## Bi2Sb2STe5 in Pm
PBE+D3(BJ) results
formation energy per atom: -0.19 eV atom⁻¹

## In3Ga3S2Se4, sheet
PBE+D3 results
remark: doubtful
electron affinity (EA): 4.24 eV

## (11-20) InGaPAs surface in R3m, 8.3 Å film
DFT-PBE results
surface formation energy: 0.55 J m⁻²

## (010) Th2SiGe surface in Pmc21, 17.6 Å film
DFT (r2SCAN) results
mean nearest-neighbor separation: 2.893 Å
distance between the top and bottom atomic planes of the slab: 16.20 Å
minimum distance between any two atoms: 2.642 Å

## CoPt2Ni3 in C2/m, (100) surface, 12.8 Å film
PET-OMat-S (machine-learned potential) results
surface formation energy: 1.42 J m⁻²

## PtPd2 intermetallic in P-3m1, neutral Pt vacancy (V_Pt), 24-atom cell
r²SCAN+SOC results
remark: doubtful
density of states N(E) averaged over approximately EF ± 0.4 eV: 1.394 states/eV per atom

## GaAl5N6 in Cm, C substituting for N (site 1 of 6), 8.33% C
DFT-PBE results
total spin moment ms of the cell: 1 Bohr magnetons
maximum site-projected spin moment: 0.283 Bohr magnetons

## TiMo intermetallic in Cmmm, neutral Ti antisite on the Mo site (Ti_Mo), 32-atom cell
r²SCAN+D3(BJ)-ATM results
density of states N(E) averaged over approximately EF ± 0.4 eV: 1.103 states/eV per atom

## TiO2(B) in C2/m
DFT (r2SCAN) results
a-axis length: 12.21 Å
length of lattice vector b: 3.744 Å
unit-cell parameter c: 6.560 Å
ρ: 3.699 g/cm3
mean nearest-neighbor separation: 1.856 Å
β (conventional cell): 107.0 degrees
experiment: a = 12.179, b = 3.741, c = 6.525 Å (powder, diffraction, on the paper's own axes), density 3.73 g/cm³ (TiO2(B), monoclinic)

## yttrium aluminum oxide YAlO3 in R-3c
revPBE results
calculated band gap: 5.08 eV

## scandium indium gallium nitride ScInGa2N4 in P1
DFT-PBEsol results
Sc–neighbour distance averaged over the 4 closest atoms: 2.074 Å

## manganese telluride MnTe in P63/mmc, (11-20) face, 8.1 Å film
DFT-PBEsol results
vacuum work function: 4.30 eV
experiment: MnTe (P63mc): work function 4.2 eV (film, UPS)

## lead zinc cadmium telluride Pb10ZnCdTe12 in C2/m
MACE-MPA-0 (machine-learned potential) results
formation energy per atom: -0.38 eV atom⁻¹

## tetragonal ZrOS, neutral Li at an interstitial site (Li_i), 24-atom cell
DFT (r2SCAN) results
largest displacement magnitude among host-lattice atoms: 0.096 Å

## wurtzite GaP
DFT-PBEsol results
V/N: 20.1 Å3/atom
experiment: GaP (F-43m): volume 20.24 Å³/atom (diffraction)

## MoSeS in P-3m1, As at the S position (As_S) (site 1 of 2), 1 in 12
DFT (LDA) results
energy of substitution: 1.90 eV

## NbSTe in R3m, sheet, 2 layers
MS2 results
density of states N(E) averaged over approximately EF ± 0.2 eV: 1.015 states/eV per atom

## Ag2As2S3Te3 in Cm
DFT-PBE results
density of states N(E) averaged over approximately EF ± 0.4 eV: 0.328 states/eV per atom

## InGaSeTe in R3m, sheet, 1 layer
PBE+D3(BJ) results
mean nearest-neighbor separation: 2.635 Å
thickness between the outermost atoms: 5.240 Å
a-axis length: 4.031 Å

## Sc2CSe in R3m, (11-20) surface, 11.4 Å film
PBE0 results
electron affinity (EA): 1.63 eV

## L21 VFe2Al, Mn at the Fe position (Mn_Fe), 1 in 16
PW91 results
density of states N(E) averaged over approximately EF ± 0.4 eV: 0.342 states/eV per atom

## TiMoN2O2 in C2/m, (001) surface, 6.3 Å film
DFT (r2SCAN) results
remark: doubtful: it includes the strain energy of another functional's geometry
surface formation energy: 0.69 J m⁻²

## GeSb2Te4 in R-3m, neutral Te vacancy (V_Te) (next to 3 Ge and 3 Te), 28-atom cell, from the pure elements
DFT (r2SCAN) results
remark: doubtful: it includes the strain energy of another functional's geometry
defect formation energy: 0.58 eV

## molybdenum rhenium sulfide MoReS4 in Pm, sheet, 1 layer
SevenNet-0 (machine-learned potential) results
remark: doubtful: it includes the strain energy of another functional's geometry
formation energy per atom: -0.65 eV atom⁻¹

## (11-20) Ca2Y2CAs2 surface in P-6m2, 6.2 Å film
DFT-PBEsol results
surface formation energy: 0.92 J m⁻²

## tolbachite (CuCl2) in C2/m, sheet, 1 layer
rSCAN results
net magnetization: 0.33 μB per atom

## TiPtSe2Te2 in P3m1, sheet, 1 layer
PBE+D3(BJ) results
formation energy per atom: -0.52 eV atom⁻¹

## sodium lithium titanium oxide NaLiTi2O4 in C2/m
DFT-PBE results
formation energy per atom: -2.52 eV atom⁻¹

## (0001) α-quartz GeO2 surface in P3221, 9.6 Å film
MS2 results
electron affinity (EA): 4.64 eV

## hexagonal ZnS, Au at the Zn position (Au_Zn), 5.56% Au
DFT-PBEsol results
remark: doubtful: the moment doesn't fit the electron count, so bands are partly filled on this k-mesh
calculated largest eigenvalue gap in the neighborhood of the Fermi level: 1.695 eV
calculated energy separation between the highest filled and lowest empty states: 0.000 eV
experiment: undoped ZnS (2H, P63mc): band gap 3.91 eV (2 K, gap at Gamma)

## CdI2-type FeI2, sheet, 3 layers
LDA (VWN) results
remark: not the ground state
density of states N(E) averaged over approximately EF ± 0.2 eV: 1.268 states/eV per atom
spin polarization around the Fermi energy: -97.55 %
maximum site-projected spin moment: 3.394 Bohr magnetons

## ScTaB2 in Pmn21, (100) surface, 4.7 Å film
DFT-PBEsol results
mean nearest-neighbor separation: 2.050 Å
distance between the top and bottom atomic planes of the slab: 3.507 Å
minimum distance between any two atoms: 1.738 Å